In experiments on unstrained ZnGeAs2 (I-42d), the band gap is 1.15 eV. We ran HSE06 on chalcopyrite ZnGeAs₂ (-3% uniaxial strain along [100]) and found that its computed band gap is 0.95 eV.

We ran HSE06 on GaAlNP (R3m) (+1% biaxial strain in the (0001) plane) and found that its volume is 15.7 Å³/atom.